alpha-Ti [P63/mmc] by PET-OMAD-S (machine-learned potential) → bulk modulus K 109 GPa [experimental value: bulk modulus 110 GPa (polycrystal, 99.0% Ti, annealed bar)]
monoclinic Zn2SiGeP4 [No. 7], +2.4% biaxial strain in the (010) plane by PET-OMat-S+D3(BJ) (machine-learned potential) → mean atomic volume 19.9 Å3/atom
orthorhombic NbMo3Se8 (niobium molybdenum selenide) [No. 25], +1.5% uniaxial strain along [001] by PBE+D3(BJ) → mean atomic volume 20.1 Å3/atom
tetragonal intermetallic RuAl2 [No. 139], at 12 GPa by revPBE → lowest zone-centre optic mode frequency (negative when imaginary) 276.4 1/cm
3R β-In2Se3, +1.5% biaxial strain in the (0001) plane by PBE+D3(BJ) → mean atomic volume 25.1 Å3/atom [experimental value: unstrained In2Se3 (R-3m): volume 27.85 Å³/atom (diffraction)]
L12 TaCo3 [Pm-3m], -1.5% biaxial strain in the (110) plane by optB88-vdW → mean atomic volume 11.7 Å3/atom [experimental value: unstrained TaCo3 (Pm-3m): volume 12.36 Å³/atom (diffraction)]
trigonal AlGa2As2Sb [No. 156] by MACE-MPA-0 (machine-learned potential) → lowest zone-centre optic mode frequency (negative when imaginary) 44.97 1/cm
trigonal AlGa3P2Sb2 [No. 156] by PBEsol → mean atomic volume 24.2 Å3/atom